crystal  space group  system  theory  remark  result  experiment
Mg$_{47}$Zn$_{6}$SnN$_{36}$ (magnesium zinc tin nitride)  Cm, no. 8  -  DFT-r2SCAN  -  total magnetic moment per atom 0.00 μB per atom  -
MgAl2Si2O8  Cmce  -  DD-RSH-CAM  -  calculated bandgap 8.84 eV  -
Fe$_{5}$CoGe$_{6}$ (iron cobalt germanide)  P2/m, no. 10  -  DFT-r2SCAN  -  bulk modulus 123 GPa  -
RbCuAu4  P-6m2  (30-31) surface  DFT-r2SCAN  -  surface energy 0.70 J/m^2  -
NiGaGe (nickel gallium germanide)  R$\bar{3}$m, no. 166  -  DFT-r2SCAN  -  density ρ 7.49 g/cm^3; E$_{coh}$ 4.05 eV atom⁻¹; D(E$_{F}$) 0.321 per eV per atom  -
La$_{2}$In$_{5}$Te$_{2}$ (lanthanum indium telluride)  I4/mmm, no. 139  (001) surface plane, slab: large  RPBE  -  RPBE E$_{ad}$(CO) -0.27 eV  -
intermetallic Zr$_{8}$Co$_{7}$Bi$_{8}$  F$\bar{4}$3m, no. 216  -  BEEF-vdW  -  density ρ 9.62 g/cm^3; E$_{hull}$ (compound itself excluded from the hull) 47 meV/atom; D(E$_{F}$) 0.39 per eV per atom  -
intermetallic Zr$_{2}$Ga  P6$_{3}$/mmc, no. 194  -  DFT-r2SCAN  -  cell volume per atom 20.0 Å^3/atom  Zr2Ga (I4/mcm): volume 20.39 Å³/atom (diffraction)
Ca$_{5}$Mg$_{4}$V$_{6}$O$_{24}$ (calcium magnesium vanadium oxide)  Fddd, no. 70  -  DFT-HSE06  -  ΔE$_{f}$ -2.86 eV atom⁻¹  -
gadolinium oxide hydroxide  P2$_{1}$/m, no. 11  -  DFT-r2SCAN  -  bulk modulus 110 GPa  -
Os3Ir7Al11  R3m  -  DFT-r2SCAN  -  cell volume per atom 13.9 Å^3/atom  -
Pb$_{2}$MoO$_{4}$(SO$_{4}$)  I$\bar{4}$, no. 82  -  G0W0 with spin-orbit coupling  -  calculated bandgap 4.76 eV  -
Sr$_{2}$CaF$_{6}$ (strontium calcium fluoride)  P$\bar{3}$m1, no. 164  -  r2SCAN+rVV10  -  calculated bandgap 7.46 eV  -
Y$_{4}$Hf$_{3}$O$_{12}$ (yttrium hafnium oxide)  P$\bar{1}$, no. 2  -  DFT-r2SCAN  -  total magnetic moment per atom 0.00 μB per atom  -
indium antimonate  P2$_{1}$/c, no. 14  -  DFT-r2SCAN  -  cell volume per atom 12.2 Å^3/atom  -
Li$_{12}$Zr$_{4}$Nb$_{4}$Te$_{7}$SeO$_{48}$  P1, no. 1  -  r2SCANh  -  calculated bandgap 3.44 eV  -
RuSi  Cmcm  -  r2SCAN+rVV10  -  cell volume per atom 13.0 Å^3/atom  -
KCuHfS$_{3}$ (potassium copper hafnium sulfide)  Cmcm, no. 63  -  DFT-r2SCAN  -  total magnetic moment per atom 0.00 μB per atom  -
intermetallic Ni$_{3}$Rh  Pm$\bar{3}$m, no. 221  -  DFT-r2SCAN  -  total magnetic moment per atom 0.88 μB per atom  -
CdAl2SiSb4  I-42m  (001) surface  r2SCAN+rVV10  may be polar  surface energy 0.82 J/m^2  -
HgIn$_{2}$SnS$_{6}$ (mercury indium tin sulfide)  I4$_{1}$/amd, no. 141  -  r2SCAN+rVV10  -  cell volume per atom 23.7 Å^3/atom  -
CaTh$_{2}$Sb$_{3}$ (calcium thorium antimonide)  Immm, no. 71  -  DFT-r2SCAN  -  density ρ 7.39 g/cm^3; E$_{hull}$ (compound itself excluded from the hull) 0 meV/atom; E$_{coh}$ 4.79 eV atom⁻¹; D(E$_{F}$) 0.40 per eV per atom  -
SnGe$_{8}$ (tin germanide)  P$\bar{3}$, no. 147  -  r2SCAN+rVV10  -  total magnetic moment per atom 0.00 μB per atom  -
Ba2NiIrO6  P-6m2  -  r2SCAN+U  the crystal is unstable  O$_{2}$ release energy 2.75 eV per molecule  -